First-principles data

The (110) surface of TiNbCN (P4/mmm) (6.6 Å film) was studied in WC, where its work function Φ equals 3.34 eV. When TiHfO4 (orthorhombic, Pbcn) is measured, the optical gap is 3.42 eV (nanostructure, nanocrystalline sputtered film, allowed indirect transition, optical transmission). The (010) surface of TiHfO$_4$ (#18) (10.1 Å thick layer) was studied in r²SCAN, where its computed band gap equals 3.24 eV. Within PBE, the (11-20) surface of Al$_5$PAs$_4$ (#160) (8.0 Å thick layer) is found to have a specific surface energy of 0.72 J/m^2. Within PBEsol, a thin film exposing the (11-20) face of Si$_3$C (thickness ≈ 8 Å) is found to have a near-Fermi-level density of states (DOS, window half-width ≈ 0.2 eV) of 0.292 states/eV per atom. Measurements on MgO (Fm-3m) find an electron affinity of 1 eV. The (11-20) surface of wurtzite MgO (#186) (5.0 Å thick layer) was studied in revPBE+D3(BJ), where its electron affinity χ equals 2.29 eV. A thin film exposing the (100) face of ZrO$_2$ (approximately 8 Å thick, with S on the outermost O sites) was studied in LDA, where its valence band maximum below the vacuum level equals 6.74 eV. Experimentally, SiO2 (P3221) has a volume of 12.56 Å³/atom (298 K, diffraction). Within PBE, SiO$_2$ (#182) is found to have a V/N of 16.3 A^3/atom. Within PBE, the (11-20) surface of NbTaN$_2$ (#187) (8.9 Å thick layer) is found to have an average nearest-neighbor distance of 2.157 Å, a film thickness (nucleus to nucleus) of 7.221 Å and a smallest interatomic separation of 2.048 Å. Within PET-OMat-S+D3(BJ) (machine-learned potential), a Ge atom occupying an Al lattice site (site 3 of 4) in Al$_4$Se$_3$S (#156) (1 of 16 replaced) is found to have a ΔE$_{sub}$ of 1.17 eV. Within LDA, a freestanding sheet of SnBaPCl (#160) (1-layer-thick film) (remark: doubtful) is found to have a valence band maximum below the vacuum level of 5.06 eV. Within r2SCAN+D3(BJ), a neutral missing Te atom in Mo$_2$Se$_3$Te (#156) (24 atoms per supercell) is found to have an average outward breathing displacement of the defect's nearest neighbours of -0.077 Å and a maximum host-atom displacement of 0.097 Å. Experiment gives PdFe (CuAu (L1_0) type, ordered, P4/mmm) an ordered moment of 2.9 μB (for Fe, extrapolated to 0 K, neutron diffraction and magnetization). PdFe (#194) was studied in PBE, where its near-Fermi-level density of states (DOS, window half-width ≈ 0.2 eV) equals 0.773 states/eV per atom, its mean carrier speed at the Fermi energy equals 3.761 10⁵ m/s, its spin polarisation of the electronic states near the Fermi level equals -64.09 % and its max. atomic spin moment m$_s$ equals 2.976 Bohr magnetons. A freestanding sheet of Ga$_2$TeSe (#160) (2L) was studied in PBE+D3(BJ) (remark: doubtful), where its electron affinity χ equals 3.87 eV. A freestanding sheet of SnSSe (#156) (4L) was studied in RPBE+D3 (remark: doubtful), where its valence band maximum below the vacuum level equals 5.99 eV. Within r²SCAN, the (100) surface of LaSi (#63) (11.5 Å thick layer) is found to have a work function Φ of 3.43 eV. Within PBE+D3, a S atom occupying a Br lattice site in Cs$_2$IBr (#139) (doped at 1 in 8, biaxially strained by -0.8% in the (001) plane) (remark: doubtful: it includes the strain energy of another functional's geometry) is found to have a ΔE$_{sub}$ of 3.28 eV. A neutral missing Se atom (next to 3 W) in SnW$_2$TaSe$_3$S$_5$ (#156) (48 atoms per supercell) was studied in PBE+D3(BJ), where its near-Fermi-level density of states (DOS, window half-width ≈ 0.4 eV) equals 0.330 states/eV per atom. Neutral Sb on the Cd site (4-fold site) in Cd$_2$SrPSb (#156) (30 atoms per supercell) was studied in PBEsol, where its average outward breathing displacement of the defect's nearest neighbours equals 0.164 Å and its maximum host-atom displacement equals 0.169 Å. A (100) slab of orthorhombic Mg3 S1 Se1 Te1 (Imm2) (6.4 Å film) was studied in HSE06, where its computed direct band gap equals 2.981 eV. Within r2SCAN+rVV10, a sheet of WMoTe4 (Pmma) (1 layer) (remark: doubtful: it includes the strain energy of another functional's geometry) is found to have an E$_{form}$ of -0.11 eV atom⁻¹. Within RPBE, the (100) surface of PtTiSi$_2$ (#31) (8.0 Å thick layer) is found to have a work function Φ of 4.14 eV. HfZrSi2 (P21/m) was studied in revPBE, where its computed band gap equals 0.00 eV. A sheet of monoclinic InSe (C2/m) (2 layers) was studied in r2SCAN+D3(BJ), where its cleaving energy equals 0.42 J/m^2. Within r²SCAN, an In atom occupying a Si lattice site (site 3 of 15) in GeSi$_{15}$ (#8) (1 of 45 replaced) (remark: doubtful) is found to have a ΔE$_{sub}$ of 0.90 eV. The (11-20) surface of Zn$_2$MgTe$_3$ (#156) (8.9 Å thick layer) was studied in PBEsol, where its computed band gap equals 1.89 eV. A thin film exposing the (010) face of NiFeB (approximately 8 Å in thickness, {100}-oriented in the parent tetragonal frame, palladium in place of the outermost iron) was studied in PBE, where its near-Fermi-level density of states (DOS, window half-width ≈ 0.2 eV) equals 0.677 states/eV per atom, its spin polarisation of the electronic states near the Fermi level equals -27.68 % and its max. atomic spin moment m$_s$ equals 1.794 Bohr magnetons. Within PBE, a neutral In vacancy in InNa3O2 (Pmmm) (24-atom cell) is found to have a near-Fermi-level density of states (DOS, window half-width ≈ 0.4 eV) of 0.231 states/eV per atom. monoclinic CoGe (#12) was studied in SevenNet-0 (machine-learned potential), where its E$_{form}$ equals -0.27 eV atom⁻¹. Within PBE, the (10-10) surface of CrTiC$_2$ (#166) (4.3 Å thick layer) (remark: doubtful) is found to have an average nearest-neighbor distance of 1.933 Å, a film thickness (nucleus to nucleus) of 3.789 Å and a smallest interatomic separation of 1.833 Å. SnSi$_2$ (#8) was studied in PBE, where its computed max. energy gap near E$_F$ equals 0.296 eV and its computed E$_{LUMO}$ − E$_{HOMO}$ equals 0.296 eV. Within rSCAN, ThCr2Si2-type Rh$_2$BaAs$_2$ (#139) is found to have a near-Fermi-level density of states (DOS, window half-width ≈ 0.4 eV) of 0.639 states/eV per atom. Neutral interstitial Al in Al$_3$P$_2$As (#21) (24 atoms per supercell) was studied in PBEsol, where its maximum host-atom displacement equals 0.234 Å.